First-principles data

Ba2ZnGe (Fm-3m), at the lattice parameters of Ba2ZnSn by LDA → DOS near EF (about ±0.2 eV) 0.178 states/eV per atom, average electron speed at the Fermi level 3.492 10⁵ m/s
TaMo7 (P4/mmm) by r²SCAN → a-axis lattice constant 4.478 angstrom, c-axis lattice parameter 6.337 angstrom, mass per unit volume 11.14 g/cm3, mean distance to the closest neighbouring atom 2.737 angstrom
SrO2 (Immm), at 2.5 GPa by DD-r²SCANH → calculated VBM–CBM gap 6.01 eV
Ba3InN3 (P63/m) by PBEsol → G_Hill 27.61 GPa, E_Hill 70.98 GPa, elastic stiffness c11 94.07 GPa, elastic stiffness c12 33.70 GPa, elastic stiffness c13 36.71 GPa
Pt5Ag3 (R-3m) by optB88-vdW → ΔEf -0.03 eV/atom
Li2PtSb (F-43m) by PBEsol → volume per atom 15.5 Å3/atom
Co4Al3Sn (P4/mmm), on the lattice of Co4Al3Ge by PBEsol (remark: without LO-TO splitting) → highest optical phonon frequency at Γ 445 cm-1
Li2ZnSnTe4 (I-42m) by PBEsol → min. optical phonon freq. at Γ (imag. as negative) 43.88 cm-1, orientation-averaged phonon thermal conductivity at 300 K 4.237 W m-1 K-1, basal-plane (⊥ c) lattice thermal conductivity at T = 300 K 5.238 W m-1 K-1, κl,avg (300 K, no isotope scattering) 4.344 W m-1 K-1
AgBC4P3N (R3m) by r²SCAN → ΔEf 0.76 eV/atom
TiPtCu2 (P4/mmm) by PBEsol (remark: without LO-TO splitting) → highest optical phonon frequency at Γ 244 cm-1
BeHgMg2Se4 (R3m) by r²SCAN → calculated VBM–CBM gap 1.25 eV
Y4Ti4Ga3Ge (I4mm) by r²SCAN (remark: doubtful) → G_Hill 48.48 GPa, E_Hill 120.7 GPa, elastic stiffness c11 183.7 GPa, elastic stiffness c12 16.52 GPa, elastic stiffness c13 42.69 GPa, elastic stiffness c33 138.7 GPa
Ag2NbAsO6 (P-1) by PBEsol → CBM effective mass 0.72 mₑ
HfZr4 (Immm), -1% biaxial strain in the (010) plane by PBEsol → DOS near EF (about ±0.2 eV) 0.919 states/eV per atom, E(ε) − E(0) 2.773 meV atom⁻¹, average in-plane normal stress (+ tensile, − compressive) -2.065 GPa
TaCr2 (Fd-3m), [111] axis strained uniaxially by +2% by r²SCAN → a-axis lattice constant 6.910 angstrom, mass per unit volume 11.48 g/cm3, mean distance to the closest neighbouring atom 2.569 angstrom, minimum first-shell coordination distance d_min of Ta 2.842 angstrom, largest Ta–ligand distance in the first coordination shell 3.037 angstrom, average lateral strain -0.648 %; vs expt.: unstrained TaCr2 (C14, P63/mmc): density 11.2 g/cm³; unstrained TaCr2 (Fd-3m): a = 6.985 Å
Ag8B3C (Pm-3m) by PET-OMAD-S (machine-learned potential) → volume per atom 14.1 Å3/atom
Mg5CdS2Se4 (P1) by LDA → harmonic mean of the directional hole effective masses 0.463 mₑ
Mg4NiGa (I422) by HSE06 → DOS near EF (about ±0.2 eV) 0.280 states/eV per atom, G_Hill 19.38 GPa, E_Hill 52.45 GPa, elastic stiffness c11 73.17 GPa, elastic stiffness c12 69.09 GPa, elastic stiffness c13 33.70 GPa
Ba10SrLa (I4/mmm) by MACE-MPA-0 (machine-learned potential) (remark: without LO-TO splitting) → highest optical phonon frequency at Γ 90 cm-1
Ga2SbSe4 (I4/m) by PET-OMAD-S (machine-learned potential) → G_Hill 19.27 GPa, E_Hill 45.16 GPa, elastic stiffness c11 51.68 GPa, elastic stiffness c12 -2.11 GPa, elastic stiffness c13 8.88 GPa, elastic stiffness c33 80.77 GPa
Pb2GeSn (Pmm2), at 3 GPa by optB88-vdW → volume per atom 34.0 Å3/atom
Mg2ZrIn (P4/mmm) by TM (remark: doubtful) → average electron speed at the Fermi level 4.221 10⁵ m/s
SrCdAgSn2 (I-4m2) by HSE06 → DOS near EF (about ±0.2 eV) 0.189 states/eV per atom
AuLi2Zn (F-43m) by PBEsol (remark: without LO-TO splitting) → highest optical phonon frequency at Γ 401 cm-1
In3AsS2 (Immm) by revTPSS → DOS near EF (about ±0.2 eV) 0.265 states/eV per atom
ZrTa2MoB4 (Pmm2) by PET-MAD-S 1.6 (machine-learned potential) → G_Hill 166.1 GPa, E_Hill 399.4 GPa, ν_VRH 0.202, longitudinal sound speed in the polycrystalline material 6.446 km s⁻¹, transverse sound velocity vt of the polycrystalline aggregate 3.939 km s⁻¹, Debye characteristic temperature from elastic data 574.0 K
N (Immm), at 4.5 GPa by PBE0 → calculated minimum direct band gap 9.755 eV; vs expt.: N2 (Pa-3): optical gap 8.5 eV (film, 6 K, VUV absorption)
La2TeS (R-3m) by HSE06 → min. optical phonon freq. at Γ (imag. as negative) 106.8 cm-1
WTiMo2C4 (Pmm2) by SCAN+rVV10 (remark: doubtful: it includes the strain energy of another functional's geometry) → ΔEf -0.13 eV/atom
RuAuZnSn (F-43m) by HSE06 → volume per atom 16.3 Å3/atom
RbLiZrF6 (P312) by SCAN+rVV10 → volume per atom 16.6 Å3/atom
Ni5AuSn6 (R-3) by TM → volume per atom 17.5 Å3/atom